Calculated properties

Sr$_2$InSn (#11)
functional: PBEsol
formation energy: -0.61 eV/atom

MgTl$_2$SiTeSe$_3$ (#8)
functional: HSE06
formation energy: -0.68 eV/atom

Pt$_2$PdTeSe$_5$ (#8)
functional: rVV10
formation energy: -0.32 eV/atom

BaNi$_3$Ga$_2$ (#2)
functional: r²SCAN
formation energy: -0.30 eV/atom

La$_3$MnGa$_3$Ge$_2$ (#189)
functional: MACE-MPA-0 (machine-learned potential)
remark: not the ground state
formation energy: -0.59 eV/atom

CaPd$_3$Au$_2$ (#166)
functional: SCAN+rVV10
remark: doubtful: it includes the strain energy of another functional's geometry
formation energy: -0.40 eV/atom

Fr$_2$NaTlF$_6$ (#225)
functional: PBEsol
formation energy: -2.43 eV/atom

RuNi$_3$Si$_2$ (#26)
functional: PBEsol
formation energy: -0.61 eV/atom

HfIrSn (#62)
functional: PBEsol
formation energy: -0.56 eV/atom

GdY$_2$Zn$_6$Al$_6$ (#69)
functional: r²SCAN
formation energy: -0.47 eV/atom

Nb$_4$GeSe$_8$ (#216)
functional: PET-OMat-S (machine-learned potential)
formation energy: -0.73 eV/atom

BeNaAgSnSe$_4$ (#82)
functional: MS0
formation energy: -0.58 eV/atom

In2B2As3Sb (Cm)
functional: HSE06
remark: doubtful: it includes the strain energy of another functional's geometry
formation energy: 0.13 eV/atom

americium oxychloride (#129)
functional: r²SCAN
remark: doubtful: it includes the strain energy of another functional's geometry
formation energy: -3.02 eV/atom
lab value: formation enthalpy = -227.6 kcal/mol (298 K)

Ca$_4$Zn$_2$N$_2$BiSb (#6)
functional: PBEsol
formation energy: -0.77 eV/atom

Mg$_2$Rh$_2$Zn (#127)
functional: HSE06
remark: doubtful: it includes the strain energy of another functional's geometry
formation energy: -0.55 eV/atom

Ag5Cu3 (R-3m)
functional: PBEsol
formation energy: 0.10 eV/atom

Pd$_{10}$Au$_2$SbAs (#139)
functional: PBEsol
formation energy: -0.23 eV/atom

Zr$_2$MoO$_6$ (#12)
functional: r2SCAN+rVV10
remark: doubtful: it includes the strain energy of another functional's geometry
formation energy: -3.20 eV/atom

ZrTiNi$_4$Si$_{12}$ (#12)
functional: mBEEF
remark: doubtful: it includes the strain energy of another functional's geometry
formation energy: -0.19 eV/atom

dicalcium plumbide (#62)
functional: PET-OMat-S+D3(BJ) (machine-learned potential)
formation energy: -0.60 eV/atom
lab value: formation enthalpy = -215.6 kJ/mol, or -0.7448 eV/atom

ZrSnS$_4$ (#74)
functional: LDA
remark: doubtful: it includes the strain energy of another functional's geometry
formation energy: -1.02 eV/atom

LaAlB$_2$O$_6$ (#148)
functional: r2SCAN+D4
formation energy: -3.19 eV/atom

RhCu$_6$Ag$_2$ (#44)
functional: r²SCAN
formation energy: 0.10 eV/atom

Ru3Rh4Co7 (P3m1)
functional: optB88-vdW
remark: doubtful: it includes the strain energy of another functional's geometry
formation energy: 0.10 eV/atom

K2NiF4-type Cs$_2$AgF$_4$ (#139)
functional: LDA
formation energy: -2.27 eV/atom

RbSb (P21/c)
functional: r²SCAN
formation energy: -0.58 eV/atom
lab value: RbSb (P212121): formation enthalpy = -100 kJ/mol (298.15 K, National Bureau of Standards selected value)

Rh5Ni4 (I4/mmm)
functional: HSE06
remark: doubtful: it includes the strain energy of another functional's geometry
formation energy: -0.06 eV/atom

Ti$_3$Nb$_2$ (#139)
functional: rev-vdW-DF2
remark: doubtful: it includes the strain energy of another functional's geometry
formation energy: 0.07 eV/atom

TiSiO4 (P21/c)
functional: HSE06
formation energy: -2.90 eV/atom

Ba$_3$Ga$_2$Ge$_2$ (#71)
functional: PBEsol
formation energy: -0.60 eV/atom

Co$_3$Si$_7$ (#229)
functional: LDA
remark: doubtful: it includes the strain energy of another functional's geometry
formation energy: -0.50 eV/atom